First-principles data

formula	symmetry	case	functional	remark	result	observed
NaLuPt6Au2B2	P6/mmm	(10-10) surface	r2SCAN	-	surface energy 1.44 J/m2	-
RbNbO₃	P2/c, No. 13	-	r2SCAN	-	K0 45 GPa	-
CuMn₂AlO₆	C2/c, No. 15	-	r2SCAN+U	-	mean atomic volume 10.8 Å³ per atom	-
GaAlS₃	R3m, No. 160	-	HSE06	-	calculated energy gap 3.27 eV	-
NaGaGeO₄	I4̄, No. 82	-	a learned potential, on a structure that the potential relaxed and DFT didn't	-	equilibrium volume V0 from ML force field relaxation only (no DFT relaxation) 14.25 Å³ per atom; E_f (MLIP energy and geometry, not DFT-relaxed) -2.135 eV/atom; ML-potential decomposition energy (negative if stable, structure relaxed by the potential and not by DFT) 15 meV per atom	-
CsTlLa₂Th₂Ti₂O₁₂	Pmma, No. 51	-	r2SCAN	-	crystal density 7.10 g cm⁻³; formation energy with respect to competing phases 47 meV per atom; E_coh 6.69 eV/atom	-
ZnMoN₂	P6₃/mmc, No. 194	(0001) surface plane	r2SCAN	-	surface energy 1.70 J/m2	-
MgNi2H3	Cmce	(001) surface	r2SCAN	on (001), nearest to Ni	dissociative adsorption barrier of gas-phase H₂ (r2SCAN) 0.12 eV; H₂ dissociation barrier relative to the adsorbed molecule at the r2SCAN level 0.00 eV; energy of the H₂ dissociation transition state with the r2SCAN functional -0.26 eV; final-state energy for H₂ dissociation onto adjacent sites (r2SCAN) -0.57 eV	-
NiP	Cmcm, No. 63	-	r2SCAN	-	magnetization M 0.00 Bohr magnetons per atom	-
RhGe2	Cmcm	-	r2SCAN	-	crystal density 8.36 g cm⁻³; formation energy with respect to competing phases 316 meV per atom; E_coh 4.46 eV/atom; density of states at the Fermi level 0.40 per eV per atom	-
TiSi₂P₄	R3m, No. 160	start: r²SCAN	G0W0@r2SCAN	-	smallest direct energy gap from single-shot GW with r²SCAN orbitals and eigenvalues 1.10 eV; G₀W₀/r²SCAN gap difference Eg(direct) − Eg(fundamental) 0.50 eV	-
NaLiCdSnS₄	P2/m, No. 10	-	HSE06+D3	-	calculated energy gap 1.33 eV	-
olivine-type Ca₂SnS₄	-	(021) surface plane	r2SCAN	-	surface energy 0.62 J/m2	-
Mg₂RhB₆	Pbam, No. 55	(231) surface plane	r2SCAN	-	WF 4.18 eV	-
CaZn3Al2	P6/mmm	-	r2SCAN	-	calculated energy gap 0.00 eV	-
Fe₂O₃	Pbca, No. 61	-	r2SCAN	-	maximum local magnetic moment 3.72 μB; magnetization 0.00 T; energy gain of the FM state over the most stable alternative spin configuration -371 meV per magnetic atom	Fe2O3 (R-3c): ordered moment = 4.6 μB (for Fe); Fe2O3 (γ (maghemite)): saturation magnetisation = 0.524 T